First-principles data

| Compound | Symmetry | System | observed | Theory | Cell volume per atom [Å³ per atom] |
|---|---|---|---|---|---|
| cubic BaTiO3 | Pm-3m | under uniaxial strain of -3% in the [111] direction | unstrained BaTiO3 (Pm-3m): volume = 13.14 Å³/atom (298 K, diffraction) | LDA | 12 |
| Ag3SCl | R3 | - | - | vdW-DF-cx | 21 |
| SrCaTi2O6 | Fm-3m | - | - | GGA-PBE | 12 |
| B4AsSb3 | Amm2 | - | - | PBE+D3(BJ) | 17 |
| ordered SnS1.8Se0.2 | P3m1 | - | - | MACE-MPA-0+D3(BJ) (machine-learned potential) | 23 |
| LiZrPt2 intermetallic | Fm-3m | under 2 GPa | - | GGA-PBE | 16 |
| ordered In0.5Ga0.5N | Cm | -1.2% biaxial strain parallel to (010) | - | PET-OMAD-S (machine-learned potential) | 13 |
| Sr2MnCoO6 (strontium manganese cobalt oxide) | P4/mmm | - | - | GGA-PBEsol | 11 |
| LaAlO3 (lanthanum aluminum oxide) | I4/mcm | - | LaAlO3 (Pm-3m): volume = 11.08 Å³/atom (diffraction) | SevenNet-l3i5 (machine-learned potential) | 11 |
| YInN2 (yttrium indium nitride) | Imm2 | - | - | SevenNet-0 (machine-learned potential) | 14 |
| LiPd intermetallic | P-6m2 | - | volume = 13.70 Å³/atom (diffraction) | r²SCAN | 14 |
| Ge5OSe4 | I4/mmm | - | - | GGA-PBEsol | 20 |
| Co2AgPd2Si5 (cobalt silver palladium silicide) | P4mm | - | - | GGA-PBEsol | 13 |
| ordered HfS0.5Se1.5 | P3m1 | -2% biaxial strain parallel to (0001) | - | rev-vdW-DF2 | 24 |
| Pt2MgCoO4 | P2/m | - | - | MACE-MPA-0 (machine-learned potential) | 11 |
| YScO3 (yttrium scandium oxide) | P63/mmc | - | - | MACE-MPA-0 (machine-learned potential) | 14 |